Computed values

| compound | symmetry | case | theory | computed minimum direct energy gap [eV] | observed |
|---|---|---|---|---|---|
| ferruccite (NaBF4) | Cmcm | - | HSE06@PBE | 10.51 | - |
| tetragonal ordered GaP0.2As0.8 | I-4, tetragonal | +1.5% biaxial strain parallel to (001) | GW (G0W0 from PBE) | 0.944 | unstrained GaP0.2As0.8 (alloy, F-43m): band gap 1.65 eV (300 K, direct, electroreflectance) |
| trigonal ordered Cd0.125Zn0.875S0.75Te0.25 | P3m1, trigonal | - | HSE06@PBE | 0.967 | - |
| orthorhombic O2 Ti1 | Pnma, orthorhombic | - | PBE | 3.138 | O2 Ti1 (anatase, I41/amd): smallest direct gap 3.5 eV |
| orthorhombic Pd3 Rb2 Se4 | Fddd, orthorhombic | - | PBE0@PBE | 2.645 | - |
| Ag5BiS4Cl2 | Amm2 | - | HSEsol | 0.560 | - |
| rhombohedral Cd3 S1 Se2 | R3, rhombohedral | - | PBEsol | 0.641 | - |
| rhombohedral Ag1 Bi1 Li6 O6 | R-3m, rhombohedral | - | PBE0@PBE | 2.685 | - |
| Nb2O5 | Pmmn | - | PBE0 | 5.240 | Nb2O5 (orthorhombic T-phase, Pbam): band gap 3.42 eV (powder, UV-vis spectroscopy) |
| O1-NiO2 | - | +1.5% biaxial strain parallel to (0001) | HSE06 | 2.367 | - |
| orthorhombic La1 O1 S1 | Cmce, orthorhombic | +0.75% strain applied along the [100] axis | PBEsol | 1.879 | - |
| cubic CaZrO3 | - | at 6 GPa | PBE0@PBE | 6.370 | - |
| wurtzite LiF | - | +2% biaxial strain parallel to (0001) | PBE0@PBE | 10.51 | unstrained LiF (NaCl structure, Fm-3m): band gap 13.6 eV |
| trigonal Ge1 N2 Zn1 | P3m1, trigonal | using the ZnSiN2 cell parameters | HSEsol | 1.055 | unstrained Ge1 N2 Zn1 (Pna21): band gap 3.2 eV |
| orthorhombic H1 O2 Sc1 | Cmc21, orthorhombic | - | HSE06 | 6.228 | - |
| orthorhombic LaYO3 | Pnma, orthorhombic | Pnma starting geometry | PBEsol | 4.477 | - |